First-principles data

DFT-r2SCAN gives ordered In0.75Ga0.25Te (I-42m, no. 121) a lattice parameter a of 8.567 angstrom, a cell length c of 7.013 angstrom, a theoretical density of 5.966 g/cc, a mean distance to the closest neighbouring atom of 2.893 angstrom and a minimum nearest-neighbour distance of 2.662 angstrom.

DFT-PBEsol predicts that ordered InSb0.25As0.75 (P-43m, no. 215) has a lattice parameter a of 6.202 angstrom.

DFT-PBE gives Hf2Ga (I4/mcm) a lattice parameter a of 6.718 angstrom, a cell length c of 5.289 angstrom, a theoretical density of 11.87 g/cc, a mean distance to the closest neighbouring atom of 2.793 angstrom and a minimum nearest-neighbour distance of 2.644 angstrom. Experiment gives it a = 6.686, c = 5.295 Å (Al2Cu type).

DFT-PBE gives nitrogen-site silicon (next to 3 Al and 1 In) in indium gallium aluminum nitride In3GaAl2N6 (P3m1, no. 156) (1 in 18) a lattice parameter a of 3.413 angstrom, a cell length c of 16.72 angstrom, a ⟨d_NN⟩ (dopant site, 4-fold coordination) of 2.451 angstrom and a ΔV_atom/V_atom of 4.305 %.

DFT-r2SCAN predicts that bismuth-site sulfur in zincblende gallium bismide (F-43m, no. 216) (1 in 16) has a lattice parameter a of 6.322 angstrom, a ⟨d_NN⟩ (dopant site, 4-fold coordination) of 2.540 angstrom and a ΔV_atom/V_atom of -1.482 %.

DFT-PBEsol predicts that Ag substituting for Ni in CoNi3Si8 (Pm-3m) (1 in 6) has a lattice parameter a of 5.434 angstrom, a ⟨d_NN⟩ (dopant site, 8-fold coordination) of 2.485 angstrom and a ΔV_atom/V_atom of 4.561 %.

DFT (LDA) gives FeAs2 (Pnnm) a lattice parameter a of 5.218 angstrom, a b-axis length of 5.873 angstrom, a cell length c of 2.828 angstrom, a theoretical density of 7.882 g/cc, a mean distance to the closest neighbouring atom of 2.314 angstrom and a minimum nearest-neighbour distance of 2.314 angstrom. Experimentally, it has a = 5.268, b = 5.963, c = 2.901 Å (diffraction, on the paper's own axes) and a density of 7.4 g/cm³ (loellingite).

DFT (LDA) gives C substituting for B in MgTiB4 (P6/mmm) (2.78% C) a lattice parameter a of 2.997 angstrom, a cell length c of 6.721 angstrom, a ⟨d_NN⟩ (dopant site, 3-fold coordination) of 1.669 angstrom and a ΔV_atom/V_atom of -0.495 %.